Simulation summary

According to r2SCAN+D4, BOF [Pna21, no. 33] has an enthalpy of formation of -2.7 eV per atom. Experiment gives B3O3F3 (phase not stated) a formation enthalpy of -2454 kJ/mol (298.15 K, solution calorimetry). According to r2SCAN+rVV10, Zr2N2Se [P-3m1, no. 164] has a net spin moment of 0.0 μB per atom. At the PBE level, AlKSiS4 [I-4, no. 82] shows an enthalpy of formation of -1.0 eV per atom. At the r2SCAN level, cotunnite HfO2 shows a volume per atom of 10 Å³ per atom. As measured, HfO2 (P21/c) has a volume of 11.53 Å³/atom (diffraction). According to r2SCAN, MgNiH4 [Cmcm] has an enthalpy of formation of -0.1 eV per atom. According to r2SCAN+rVV10, FeBaON [I212121, no. 24] has a largest site-resolved magnetic moment of 3.24 μB, a μ_0M_s of 0.00 T and a ferromagnetic stabilization energy relative to the lowest competing magnetic order of -577.8 meV per magnetic atom. At the r2SCAN level, Fe4ZrSi2 [Pnnm, no. 58] shows a net spin moment of 1.3 μB per atom. At the r2SCAN level, Mo4Al17S32 [R3m, no. 160] (remark: the magnetic order is undecided) shows a net spin moment of 0.0 μB per atom. At the r2SCAN level, Ga2Ir2Eu [I4/mmm, no. 139] shows a bulk modulus K of 116 GPa. According to DD-r2SCANH with spin-orbit coupling, AlCs2F7 [P4/mmm, no. 123] has a calculated band-gap energy of 7.3 eV. At the r2SCAN+U level, Co3Ca7O10 [P1, no. 1] shows a net spin moment of 0.1 μB per atom. At the r2SCAN level, ScCo2As [Fm-3m] shows a density of 7.54 g/cc, a signed distance to the hull of all other phases (positive above) of 397 meV per atom, an E_coh of 4.49 eV per atom and a N(E_F) of 0.13 per eV per atom. According to PBE, Ta2N [P-31m] (no spin) has an elastic shear modulus of 153 GPa and a Young's modulus (Y) of 388 GPa. Experiment gives Ta2N (P63/mmc) a Young's modulus of 400 GPa (film, vacuum annealed at 600 C, on sapphire, nanoindentation). According to r2SCAN, Ag2AuIn4Sn2 [I4/mmm] has a volume per atom of 24 Å³ per atom. According to r2SCAN, BiEuBa2O6 [R-3, no. 148] (remark: the magnetic order is undecided) has a largest site-resolved magnetic moment of 5.91 μB, a μ_0M_s of 0.43 T and a ferromagnetic stabilization energy relative to the lowest competing magnetic order of 0.0 meV per magnetic atom. At the r2SCAN+rVV10 level, BiCaNa [P-62m, no. 189] shows a density of 5.02 g/cc, a signed distance to the hull of all other phases (positive above) of -30 meV per atom and an E_coh of 2.80 eV per atom. At the PBE level, alpha-BiB3O6 [C2, no. 5] shows a density of 4.51 g/cc, a signed distance to the hull of all other phases (positive above) of -3 meV per atom and an E_coh of 6.15 eV per atom. In experiments on BiB3O6 (C2), the density is 4.9 g/cm³. At the r2SCAN level, Mn2PbO4 [Ama2, no. 40] shows an enthalpy of formation of -1.8 eV per atom. At the HSE06 level, SnCu2Te3 [Cc, no. 9] shows a net spin moment of 0.0 μB per atom. At the r2SCAN level, CdZr [P4/mmm, no. 123] shows an elastic shear modulus of 49 GPa and a Young's modulus (Y) of 124 GPa. According to r2SCAN, Ga8In2Co9 [P4/mmm, no. 123] has an enthalpy of formation of -0.1 eV per atom. At the r2SCAN level, Li6AsF3 [Cmcm, no. 63] shows a net spin moment of 0.0 μB per atom. At the r2SCAN level, Pd6YLa [Fm-3m, no. 225] shows an enthalpy of formation of -0.9 eV per atom. According to r2SCAN, CsPd3O4 [P4/mmm] has a density of 5.41 g/cc and an E_coh of 3.62 eV per atom.